Simulation summary

## Mo2CoB2 (Immm)
r2SCAN, from the Fermi surface results
average plasma frequency: 4.16 eV

## NiZnGa (No. 131)
isotropic Eliashberg theory in r2SCAN results
isotropic Eliashberg T$_c$ (r2SCAN): 0.0 K

## LaBO$_3$ (No. 62)
r²SCAN results
crystal density: 5.30 g/cm³
formation energy with respect to competing phases: -74 meV atom⁻¹
cohesion energy: 7.05 eV/atom
experiment: LaBO3 (high-temperature monoclinic, P21/m): density = 5.12 g/cm³ (X-ray density)

## monoclinic Pt$_3$Si
r²SCAN results
room-temperature resistivity: 28.2 uOhm cm

## HfTaN$_2$ (No. 57)
r²SCAN results
magnetization M: 0.00 Bohr magnetons per atom

## Lu$_2$MgS$_4$ thiospinel
r2SCAN0 results
formation energy from the elements: -2.25 eV/atom

## n = 2 Ruddlesden–Popper Sr$_3$Ti$_2$O$_7$
PBEsol results
V/N: 12.7 Å3/atom
experiment: volume = 12.92 Å³/atom (diffraction)

## Sr2ZnAl (Amm2)
r2SCAN+rVV10 results
formation energy from the elements: -0.19 eV/atom

## CdZn$_2$Te$_3$ (No. 9)
HSEsol results
formation energy from the elements: -0.56 eV/atom

## Tb2Sn2O7 (Fd-3m)
r²SCAN results
V/N: 12.8 Å3/atom

## Mo2Co21B6 (Fm-3m)
r²SCAN results
magnetization M: 0.86 Bohr magnetons per atom

## RbBiSiS$_4$ (No. 14)
r2SCAN+rVV10 results
V/N: 26.2 Å3/atom
experiment: volume = 26.63 Å³/atom (153 K, diffraction)

## perovskite SrIrO$_3$
r²SCAN results
formation energy from the elements: -1.79 eV/atom

## CeNi$_2$Al (No. 194)
r²SCAN results
V/N: 16.7 Å3/atom

## Bi$_4$Nb$_2$O$_{11}$ (No. 2)
r²SCAN results
modulus of rigidity (G): 42 GPa
E: 106 GPa

## YBO$_2$Se (No. 36)
r2SCAN+rVV10 results
V/N: 19.1 Å3/atom

## In$_3$AsSe$_6$ (No. 2)
HSE06 results
calculated direct band gap: 1.95 eV

## MgAg2In (Fm-3m)
r2SCAN, from the Fermi surface results
average plasma frequency: 7.84 eV

## GaNbO$_4$ (No. 12)
r²SCAN results
r2SCAN phonon thermal conductivity in the a direction at room temperature from Boltzmann transport theory: 7.66 W/m-K
κ$_L$ along b at room temperature (r2SCAN, phonon BTE): 11.04 W/m-K
c-axis lattice thermal conductivity at room temperature from the Boltzmann transport equation with r2SCAN: 8.74 W/m-K
phonon mean-free-path at a normalised accumulated thermal conductivity of 0.5 at room temperature (Peierls–Boltzmann equation, r²SCAN): 55.0 nm
direction-averaged phonon thermal conductivity of the isotopically pure crystal at room temperature from the Boltzmann transport equation with r2SCAN: 9.24 W/m-K
four-phonon (4ph) share of scattering among the phonons responsible for heat transport at room temperature from the Peierls–Boltzmann equation in r2SCAN: 5.8 %

## SrSCl (No. 71)
derived from AMSET without the carriers' screening of phonons (r2SCAN's bands fitted to HSE06's, with spin-orbit coupling), and from the phonons' Boltzmann equation (r2SCAN+U) results
peak p-type ZT at 600 K with the lattice thermal conductivity scaled from 300 K: 0.0559

## Bi6IrO12 (R-3), temperature: 300, mass of: Ir, mass: 58.9
Boltzmann equation in r2SCAN, with Ir's mass set to 58.9 results
remark: without scattering by spins
phonon thermal conductivity along the b axis at room temperature from r²SCAN Boltzmann transport calculations with the mass of one atomic species modified: 1.71 W/m-K
κ$_L$ along c at room temperature (r2SCAN BTE, mass of one atomic species changed): 2.36 W/m-K

## Ca$_4$GaSi$_3$ (No. 25)
r2SCAN+rVV10 results
current spin polarisation (positive for majority spin): 0.00 %
RMS Fermi velocity v$_F$,rms: 5.12 10⁵ m/s
ħω_p (minimum over directions): 0.66 eV
ρλ figure of merit: 43.6 10⁻¹⁶ Ω m²
resistivity–mean free path product along the most favorable axis: 23.2 10⁻¹⁶ Ω m²
worst-axis ρλ product: 409.4 10⁻¹⁶ Ω m²

## InO (No. 139)
r²SCAN results
magnetization M: 0.00 Bohr magnetons per atom

## CdPbGeAsP (No. 1)
HSE06 results
formation energy from the elements: 0.02 eV/atom

## MgGa$_2$SnN$_4$ (No. 31)
r²SCAN results
maximum thickness-extensional electromechanical coupling k_t²: 4.0 %
maximum longitudinal piezoelectric coefficient d$_{33}$: 5.1 pC/N
maximum longitudinal piezoelectric stress coefficient: 1.09 C/m2
maximum effective transverse piezoelectric coefficient e$_{31}$,f: 0.87 C/m2
piezoelectric voltage coefficient g$_{33}$ along the direction of its maximum: 50.0 mV m/N
(e$_{31}$,f²/ε)_max: 7.8 GPa

## RbSmSe4 (P4/nbm)
r2SCAN+rVV10 results
crystal density: 5.35 g/cm³
formation energy with respect to competing phases: -17 meV atom⁻¹

## InAlSb2 (R3m)
r²SCAN results
modulus of rigidity (G): 27 GPa
E: 68 GPa

## NaTaN$_2$ (No. 122)
r²SCAN results
modulus of rigidity (G): 38 GPa
E: 97 GPa

## Fe2P-type Pt2Ge (P-62m), (21-31) surface
r²SCAN results
surface energy per unit area: 1.27 J m-2

## NaInTe2 (I4/mcm)
HSE06 results
formation energy from the elements: -0.71 eV/atom

## YFe$_2$Si$_2$ (No. 139)
r2SCAN+rVV10 results
modulus of rigidity (G): 74 GPa
E: 187 GPa

## Th$_3$Cd$_2$C (No. 213)
r²SCAN results
magnetization M: 0.00 Bohr magnetons per atom